compound & space group & case & functional & result & experimental value \\
\hline
rhombohedral KRhSe$_{2}$ (potassium rhodium selenide) & #160 & - & DFT-r2SCAN & lowest optical-branch frequency at the BZ center (negative for an imaginary mode) 101.7 cm-1 & - \\
tetragonal RuLaGeN & #129 & - & DFT-HSE06 & lowest optical-branch frequency at the BZ center (negative for an imaginary mode) 60.19 cm-1 & - \\
hexagonal Hf$_{4}$ZnSnO$_{2}$ (hafnium zinc tin oxide) & #187 & - & DFT-PBEsol & lowest optical-branch frequency at the BZ center (negative for an imaginary mode) 44.69 cm-1 & - \\
tetragonal CaRhN (calcium rhodium nitride) & #123 & - & PET-MAD-S 1.6 (machine-learned potential) & lowest optical-branch frequency at the BZ center (negative for an imaginary mode) 157.5 cm-1 & - \\
HgBr & I4/mmm & - & r²SCAN+D3(BJ) & lowest optical-branch frequency at the BZ center (negative for an imaginary mode) 35.93 cm-1 & - \\
white tin (tin) & - & +1% [100] uniaxial strain & DFT-r2SCAN & lowest optical-branch frequency at the BZ center (negative for an imaginary mode) 47.48 cm-1 & - \\
tetragonal germanium carbide & #136 & - & DFT-r2SCAN & lowest optical-branch frequency at the BZ center (negative for an imaginary mode) 77.36 cm-1; lattice thermal conductivity at 300 K, averaged over x, y and z 203.2 W/mK; lattice contribution to the thermal conductivity normal to the c axis at 300 K 179.3 W/mK; κ$_{L}$,c(300 K) 251.0 W/mK; κ$_{l}$,avg (300 K, no isotope scattering) 311.2 W/mK & - \\
CsScS2 & R-3m & - & vdW-DF2 & lowest optical-branch frequency at the BZ center (negative for an imaginary mode) 68.72 cm-1 & - \\
pyrite-type silica & #205 & - & DFT-r2SCAN & lowest optical-branch frequency at the BZ center (negative for an imaginary mode) 344.8 cm-1 & - \\
MoRu2 & Cmcm & - & DFT-r2SCAN & lowest optical-branch frequency at the BZ center (negative for an imaginary mode) 99.75 cm-1 & - \\
tetragonal intermetallic MoCuPt & #107 & - & PET-OMAD-S (machine-learned potential) & lowest optical-branch frequency at the BZ center (negative for an imaginary mode) 131.1 cm-1 & - \\
NaLiHgF6 & P312 & - & PET-MAD-S 1.6 (machine-learned potential) & lowest optical-branch frequency at the BZ center (negative for an imaginary mode) 108.7 cm-1 & - \\
rhombohedral Ga$_{6}$InP$_{5}$As$_{2}$ & #160 & -0.75% [11$\bar{2}$0] uniaxial strain & PET-OMat-S (machine-learned potential) & lowest optical-branch frequency at the BZ center (negative for an imaginary mode) 32.87 cm-1 & - \\
rhombohedral CdCaAsCl & #166 & lattice fixed to that of CaZnAsCl & r²SCAN+D3(BJ) & lowest optical-branch frequency at the BZ center (negative for an imaginary mode) 56.18 cm-1 & - \\
2H-tin disulfide & - & - & r²SCAN+D3(BJ) & lowest optical-branch frequency at the BZ center (negative for an imaginary mode) 209.0 cm-1; lattice thermal conductivity at 300 K, averaged over x, y and z 11.49 W/mK; lattice contribution to the thermal conductivity normal to the c axis at 300 K 16.07 W/mK; κ$_{l}$,avg (300 K, no isotope scattering) 11.74 W/mK & SnS2 (P-3m1): thermal conductivity 3.45 W/(m K) (nanostructure, 16 nm, in the basal plane, 295 K, microfabricated thermoelectric measurement platform) \\
monoclinic CdNa$_{2}$GeTe$_{2}$Se$_{2}$ & #5 & lattice fixed to that of Ag$_{2}$CdGeTe$_{2}$Se$_{2}$ & DFT-r2SCAN & lowest optical-branch frequency at the BZ center (negative for an imaginary mode) 25.68 cm-1 & - \\